Computed values

MoS2 [P63/mmc] (polytype 2H) was studied in r²SCAN+rVV10, where its lattice constant a equals 3.174 Å and its lattice constant c equals 12.426 Å.
zinc blende GaN with O on 12.5% of the anion sites and compensating vacancies on 4.17% of the cation sites (stress-free, Ga46N42O6 cell) was studied in DFT-PBEsol (remark: not checked against measurements), where its lattice constant a equals 4.494 Å.
AlN in the flat-layer P6_3/mmc-type hexagonal structure (planarity imposed), with Zn on 6.25% and Mo on 2.08% of cation sites (zero pressure, one Al44Zn3MoN48 SQS) was studied in DFT-PBEsol (remark: not checked against measurements), where its lattice constant a equals 3.308 Å and its lattice constant c equals 4.199 Å.
zinc blende AlN with B on 16.7% of the cation sites and Y on 16.7% of the cation sites (stress-free, one quasi-random Al32B8Y8N48 cell) was studied in DFT (LDA) (remark: not checked against measurements), where its lattice constant a equals 4.380 Å.
rutile TiO2 with 4 O replaced by F and 1 titanium vacancy in a supercell of 8 formula units (most favorable arrangement found, cell and ions relaxed, space group C2/m, axes referred to ideal rutile, a ≤ b) was studied in DFT (LDA) (remark: not checked against measurements), where its lattice constant a equals 4.570 Å, its lattice constant b equals 4.570 Å, its lattice constant c equals 2.928 Å, its volume per formula unit equals 30.58 Å³ and its largest deviation of a cell angle from 90° equals 0.4 degrees.
Within RPBE, hexagonal PtPb is found to have a lattice constant a of 4.435 Å and a lattice constant c of 5.595 Å. Experiment gives it a = 4.258, c = 5.467 Å (anti-NiAs type, 298 K).
LaScO3 perovskite ((001)-oriented film under 0% biaxial strain, Pnma phase, pseudocubic axes with a ≤ b) was studied in r²SCAN+rVV10 (remark: not checked against measurements), where its lattice constant a equals 4.041 Å, its lattice constant b equals 4.041 Å, its lattice constant c equals 4.044 Å, its volume per formula unit equals 66.04 Å³, its mean bond angle at the anions that join octahedra equals 148.7 degrees and its largest deviation of a cell angle from 90° equals 1.1 degrees.
gallium-doped Al0.67Sc0.33N, hexagonal BN-like polymorph with planarity enforced, 16.7% cation-site doping (Al24Sc16Ga8N48 SQS supercell, one configuration, coherent with wurtzite (0001) at -3% biaxial strain) was studied in DFT-PBEsol (remark: not checked against measurements), where its lattice constant a equals 3.175 Å and its lattice constant c equals 4.761 Å.
rutile TiO2 with 2 Ti replaced by Ca and 2 oxygen vacancies in a supercell of 8 formula units (lowest arrangement found, stress-free, space group Amm2, the ideal rutile cell's axes a ≤ b) was studied in DFT-PBEsol (remark: not checked against measurements; the rutile cell is probably only metastable; the rutile cell is partly reconstructed; its symmetry isn't settled), where its lattice constant a equals 4.770 Å, its lattice constant b equals 4.770 Å, its lattice constant c equals 3.207 Å, its volume per formula unit equals 35.90 Å³ and its largest deviation of a cell angle from 90° equals 10.2 degrees.
BaTl2 [P63/mmc] was studied in DFT (r2SCAN), where its lattice constant a equals 5.292 Å and its lattice constant c equals 8.565 Å.
Zn0.67Mg0.33O:Na (layered hexagonal, planarity enforced, Na = 4.17% of cations, compensating V_O = 2.08% of O sites) (zero pressure, one Zn30Mg16Na2O47 SQS) was studied in DFT-PBEsol (remark: not checked against measurements), where its lattice constant a equals 3.467 Å and its lattice constant c equals 4.348 Å.
the 8-formula-unit SrTiO3 perovskite supercell with 1 Ce substituted for Ti (stress-free, space group R3, pseudocubic axes a ≤ b ≤ c) was studied in DFT-PBEsol (remark: not checked against measurements), where its lattice constant a equals 3.956 Å, its lattice constant b equals 3.956 Å, its lattice constant c equals 3.956 Å, its volume per formula unit equals 61.91 Å³ and its mean bond angle at the anions that join octahedra equals 162.4 degrees.
Within DFT (r2SCAN), polar orthorhombic (Pca21) ZrO2 with Ge on 6.25% of the cation sites ((111) film at +1% biaxial strain, one quasi-random Zr30Ge2O64 cell) (remark: not checked against measurements) is found to have a lattice constant a of 5.350 Å, a lattice constant b of 5.062 Å and a lattice constant c of 5.088 Å.
wurtzite AlN with 8.33% In on the cation sublattice ((0001) film, εxx = εyy = -3%, single SQS cell (Al44In4N48)) was studied in DFT (r2SCAN) (remark: not checked against measurements), where its lattice constant a equals 3.048 Å and its lattice constant c equals 5.125 Å.
Within DFT-PBEsol, GaN (wurtzite), Ge content 6.25% of cation sites, compensating cation vacancies 2.08% of cation sites (zero pressure, one Ga44Ge3N48 SQS) (remark: not checked against measurements) is found to have a lattice constant a of 3.181 Å and a lattice constant c of 5.182 Å.
V3GeN [Cmcm] (a < c < b) was studied in DFT (r2SCAN) (remark: a lower, magnetic state may exist), where its lattice constant a equals 3.027 Å, its lattice constant b equals 10.045 Å and its lattice constant c equals 7.713 Å.
Within DFT (r2SCAN), Ta5GeB2 [I4/mcm] is found to have a lattice constant a of 6.247 Å and a lattice constant c of 11.612 Å. Experimentally, Ta5GeB2 (I4/mcm) has a = 6.239, c = 11.578 Å.
wurtzite GaN with 33.3% Lu on the cation sublattice ((0001) film, εxx = εyy = -3%, single SQS cell (Ga32Lu16N48)) was studied in DFT (LDA) (remark: not checked against measurements), where its lattice constant a equals 3.227 Å and its lattice constant c equals 5.381 Å.
wurtzite AlN with Mg on 8.33% of the cation sites and Zr on 8.33% of the cation sites (stress-free, one quasi-random Al40Mg4Zr4N48 cell) was studied in r²SCAN+rVV10 (remark: not checked against measurements), where its lattice constant a equals 3.174 Å and its lattice constant c equals 5.004 Å.
germanium-alloyed rutile TiO2 containing 1 Ge in place of Ti per 8 formula units (coherent (110) epitaxy on SnO2, film space group P1, axes as in ideal rutile, chosen so that a ≤ b) was studied in r²SCAN+rVV10 (remark: not checked against measurements; for one orientation of the dopants), where its lattice constant a equals 4.570 Å, its lattice constant b equals 4.570 Å, its lattice constant c equals 3.201 Å, its volume per formula unit equals 33.33 Å³ and its largest deviation of a cell angle from 90° equals 4.3 degrees.
Within DFT (r2SCAN), polar orthorhombic (Pca21) ZrO2 with Ga on 6.25% of the cation sites and compensating vacancies on 1.56% of the O sites (zero pressure, one Zr30Ga2O63 SQS) (remark: not checked against measurements) is found to have a lattice constant a of 5.281 Å, a lattice constant b of 5.062 Å and a lattice constant c of 5.091 Å.
Within DFT (r2SCAN), layered hexagonal (held flat) GaN with Sc on 45.8% of the cation sites (stress-free, one quasi-random Ga26Sc22N48 cell) is found to have a lattice constant a of 3.510 Å and a lattice constant c of 4.526 Å.
polar orthorhombic (Pca21) Hf0.5Zr0.5O2 with Ca on 3.12% of the cation sites and compensating vacancies on 1.56% of the O sites ((001) film, εxx = εyy = 0%, single SQS cell (Zr16Hf15CaO63)) was studied in r²SCAN+rVV10 (remark: not checked against measurements), where its lattice constant a equals 5.253 Å, its lattice constant b equals 5.045 Å and its lattice constant c equals 5.084 Å.
Within DFT (LDA), SrTiO3 perovskite (epitaxial (111) film, misfit strain +2%, P1 symmetry, a ≤ b ≤ c in pseudocubic notation) (remark: not checked against measurements; functionals give different space groups) is found to have a lattice constant a of 3.888 Å, a lattice constant b of 3.889 Å, a lattice constant c of 3.890 Å, a volume per formula unit of 58.77 Å³, a mean bond angle at the anions that join octahedra of 169.7 degrees and a largest deviation of a cell angle from 90° of 1.3 degrees.